First-principles data

Formula  Space group  System  Functional  Result  measured
Ge-I  -  under 1.5 GPa  revPBE  computed lowest direct bandgap 0.272 eV  -
TaVSi  P3m1  -  DFT-r2SCAN  lowest ω_opt(Γ) (< 0 if imaginary) 154.8 1/cm  -
zinc-blende CdS  F-43m  +2.4% [111] uniaxial strain  DFT-PBEsol  V/N 25.0 Å^3/atom  unstrained CdS (F-43m): volume 24.81 Å³/atom (diffraction)
cuprite (Cu2O)  -  under 15 GPa  DFT-r2SCAN  V/N 11.7 Å^3/atom  Cu2O (Pn-3m) at ambient pressure: volume 12.96 Å³/atom (diffraction)